Computed values

Calculations on antimony selenoiodide (space group R3̄m) with rev-vdW-DF2 yield a volume of 33.3 Å³ per atom. In the lab, SbSeI (Pnma) shows a volume of 31.15 Å³/atom (diffraction).

With DFT-r2SCAN, we obtain for AgH₂Rb (space group I4̄2d) a net magnetic moment of 0.00 μB per atom.

Calculations on CoO2 (space group Pnnm) with r²SCAN+rVV10 yield a volume of 8.4 Å³ per atom. Experiment gives CoO2 (Cm) a volume of 10.12 Å³/atom (diffraction).

With r²SCAN+U fit to orders, we obtain for cubic nickel oxide (transition: Néel) a mean-field Néel temperature by the fit to orders of 456 K, a Curie-Weiss temperature by the fit to orders of -412 K, a magnon bandwidth by the fit to orders of 123 meV and a magnon speed by the fit to orders of 42.0 km/s. When NiO (Fm-3m) is measured, the Curie-Weiss temperature is -1310 K and the highest magnon energy is 117 meV (roughly, at 78 K, by inelastic neutron scattering, on a crystal with four domains).

Calculations on BaNi4O8 (space group R-3m) with r²SCAN+U yield a density of 4.68 g/cm³ and an energy above competing phases of 41 meV/atom.

Calculations on Na₂S₄Zn₃ (space group Ibam) with r²SCAN+rVV10 yield a calculated band gap of 2.70 eV.

With r²SCAN+U+rVV10, we obtain for O₁₄S₃V₂ (space group C2) a net magnetic moment of 0.00 μB per atom.

With DFT-r2SCAN, we obtain for LiMgPtP (space group F-43m) a net magnetic moment of 0.00 μB per atom.

With DFT-r2SCAN, we obtain for VMoP2 (space group P63/mmc) a bulk modulus of 204 GPa.

Calculations on ordered MnSe₀.₅S₀.₅ (space group P6̄m2) with r²SCAN+rVV10 yield a largest atomic moment of 4.24 μB, a magnetisation of 0.00 T and a lead of parallel spins over the best other order of -213 meV per magnetic atom.

Calculations on AuO₅TeTl₃ (space group P1̄) with r²SCAN+rVV10 yield an energy above competing phases of 44 meV/atom.

With DFT-r2SCAN, we obtain for Ca2NiGe6 (space group C2/m) a formation energy of -0.41 eV per atom.